Crystal & Space group & Case & Functional & Result & expt. \\
\hline
CsYCdSe₃ & Cmcm & - & DFT-PBE & computed E_g (direct) 2.10 eV & optical gap = 2.54 eV (for light along the 11.1 Å axis, at an unstated temperature, by optical absorption, on a single crystal) \\
MgO & - & - & r2SCAN+D3 & longitudinal sound velocity 9.93 km s⁻¹; transverse sound velocity 6.21 km s⁻¹; Θ_D 972 K & longitudinal speed of sound = 9.67 km/s (rock salt, 300 K, Hill average of single-crystal constants, ultrasonic pulse), transverse speed of sound = 6.046 km/s (rock salt, 298 K, Hill average from single-crystal constants, ultrasonic pulse), Debye temperature = 950 K (cubic, single crystal) \\
orthorhombic KClO₄ & - & - & DFT-PBE & ε_s 8 & static permittivity = 5.9 (orthorhombic) \\
CuAl₂O₄ & Fd3̄m & - & MACE-MPA-0 (a learned potential that was trained on PBE), at its own relaxed structure and not DFT's & formation energy per atom -2.2 eV per atom & formation enthalpy = -1823 kJ/mol, or -2.6984 eV/atom (298 K) \\
rock-salt CsH & Fm-3m & - & B3LYP & a 6.520 Å & a = 6.389 Å (rock-salt) \\
monoclinic ZnAs₂ & - & - & DFT-HSE06 & computed band-gap energy 0.9 eV & band gap = 1.05 eV (a direct gap, at an unstated temperature, from exciton absorption spectra) \\
HoAu₂ & I4/mmm & - & DFT-r2SCAN & a 3.701 Å; unit-cell parameter c 8.955 Å & a = 3.677, c = 8.94 Å (MoSi2 type) \\
Ba₂YInTe₅ & Cmc2₁ & - & PBE0 & computed band-gap energy 2.1 eV & band gap = 1.36 eV (powder, diffuse reflectance) \\
cubic ZnS & - & at the r²SCAN equilibrium geometry & r2SCAN with independent particles and G0W0's gap, at 589 nm & refraction index 2.32; birefringence 0.000 & refractive index = 2.35 (sphalerite, at 589 nm); ZnS (wurtzite, P63mc): size of the birefringence = 0.02 \\
NaB15 & Imma & - & rVV10 & formation energy per atom -0.1 eV per atom & - \\
alpha-Fe₂O₃ & - & - & vdW-DF2 & local spin moment on Fe 3.33 Bohr magnetons & ordered moment = 4.9 μB (α, for Fe, 4.2 K) \\
clausthalite (PbSe) & - & - & optB86b-vdW & computed E_g (direct) 0.34 eV & smallest direct gap = 0.29 eV (rocksalt, 300 K, direct) \\